Simulation summary

With GGA-PBEsol, we obtain for Ti2Mo (P-3m1) a D(E) averaged from about 0.2 eV below to about 0.2 eV above EF of 1.266 states/eV per atom, an average Fermi velocity of 2.774 10⁵ m/s, a Drude ħω_p (rms average over x, y and z) of 4.838 eV, a ħω_p,ab of 3.908 eV, an intraband plasma frequency ωp (E ∥ c) of 6.297 eV and a ρ × λ (directional average) of 8.014 10⁻¹⁶ Ω m².

With PBE+rVV10L, we obtain for TiRu3Nb2 (P-3m1) a D(E) averaged from about 0.2 eV below to about 0.2 eV above EF of 1.181 states/eV per atom.

Calculations on Ti2CSn MAX phase with GGA-PBE yield a D(E) averaged from about 0.2 eV below to about 0.2 eV above EF of 0.472 states/eV per atom.

Calculations on β-tin germanium with WC yield a D(E) averaged from about 0.2 eV below to about 0.2 eV above EF of 0.386 states/eV per atom and an average Fermi velocity of 13.70 10⁵ m/s.

Calculations on YTiGa (P4/nmm) with LDA yield a D(E) averaged from about 0.2 eV below to about 0.2 eV above EF of 1.253 states/eV per atom.

Calculations on WTiC2 (P-4m2) (on the lattice of WSiC2) with GGA-PBE yield a D(E) averaged from about 0.2 eV below to about 0.2 eV above EF of 0.420 states/eV per atom and an average Fermi velocity of 5.130 10⁵ m/s.

With GGA-PBE, we obtain for H-phase Ti2AlN (5 GPa) a D(E) averaged from about 0.2 eV below to about 0.2 eV above EF of 0.462 states/eV per atom.

With AM05, we obtain for zirconium (Fm-3m) a D(E) averaged from about 0.2 eV below to about 0.2 eV above EF of 1.433 states/eV per atom, an average Fermi velocity of 5.050 10⁵ m/s, a Drude ħω_p (rms average over x, y and z) of 6.841 eV and a ρ × λ (directional average) of 5.722 10⁻¹⁶ Ω m².

Calculations on CsBi (P4/mmm) with GGA-PBE yield a D(E) averaged from about 0.2 eV below to about 0.2 eV above EF of 0.487 states/eV per atom and an average Fermi velocity of 8.049 10⁵ m/s.

With WC, we obtain for Ta2AsP (P-6m2) a D(E) averaged from about 0.2 eV below to about 0.2 eV above EF of 0.145 states/eV per atom.

Measurements on Li (Im-3m) find a plasma energy of 6.4 eV (Drude fit to optical data). Calculations on bcc elemental lithium with LDA yield a D(E) averaged from about 0.2 eV below to about 0.2 eV above EF of 0.477 states/eV per atom, an average Fermi velocity of 8.188 10⁵ m/s, a Drude ħω_p (rms average over x, y and z) of 6.879 eV and a ρ × λ (directional average) of 8.875 10⁻¹⁶ Ω m².

With rSCAN, we obtain for LaI2 (Fm-3m) a D(E) averaged from about 0.2 eV below to about 0.2 eV above EF of 1.952 states/eV per atom and an average Fermi velocity of 1.318 10⁵ m/s.

Experimentally, TiFe (Pm-3m) has a C11 of 310 GPa (B2 (CsCl type), ultrasonic resonance and velocity) and a C12 of 86 GPa (B2 (CsCl type), ultrasonic resonance and velocity). Calculations on TiFe (Pm-3m) with GGA-PBEsol yield a D(E) averaged from about 0.2 eV below to about 0.2 eV above EF of 0.312 states/eV per atom, an average Fermi velocity of 4.043 10⁵ m/s, a shear modulus (VRH average) of 101.7 GPa, a VRH-averaged elastic modulus E of 262.9 GPa, an elastic tensor component C11 of 416.5 GPa and an elastic tensor component C12 of 107.6 GPa.

With GGA-PBEsol, we obtain for rock-salt LaP (Fm-3m) (remark: doubtful) a D(E) averaged from about 0.2 eV below to about 0.2 eV above EF of 0.115 states/eV per atom.

Calculations on dibarium nitride (R-3m) with r²SCAN yield a D(E) averaged from about 0.2 eV below to about 0.2 eV above EF of 0.565 states/eV per atom, an average Fermi velocity of 2.989 10⁵ m/s, a Drude ħω_p (rms average over x, y and z) of 2.210 eV, a ħω_p,ab of 2.627 eV, an intraband plasma frequency ωp (E ∥ c) of 0.921 eV and a ρ × λ (directional average) of 32.70 10⁻¹⁶ Ω m².

As measured, In (I4/mmm) has a plasma energy of 10.9 eV (unrestricted Drude plus two-Lorentz fit). With WC, we obtain for bct indium metal a D(E) averaged from about 0.2 eV below to about 0.2 eV above EF of 0.450 states/eV per atom, an average Fermi velocity of 15.07 10⁵ m/s, a Drude ħω_p (rms average over x, y and z) of 10.56 eV, a ħω_p,ab of 10.70 eV, an intraband plasma frequency ωp (E ∥ c) of 10.26 eV and a ρ × λ (directional average) of 7.143 10⁻¹⁶ Ω m².